Calculated properties

formula; space group; experiment; theory; result
thortveitite-type Mg2As2O7; C2/m; density = 3.982 g/cm³ (thortveitite type, directly measured density), a = 6.567, b = 8.524, c = 4.739 Å (X-ray diffraction, on the paper's own axes); DFT-PBEsol; "ρ 3.944 g/cm^3; mean NN distance 1.766 Å; lattice parameter a 6.477 Å; length of lattice vector b 8.612 Å; c lattice constant 4.801 Å; β (conventional cell) 102.5 deg"
NaLiFe2P2; P4mm; -; DFT-PBEsol; "ρ 3.824 g/cm^3; mean NN distance 2.388 Å; lattice parameter a 3.704 Å; c lattice constant 6.444 Å; mean P-site bond distance (CN = 4) 2.189 Å"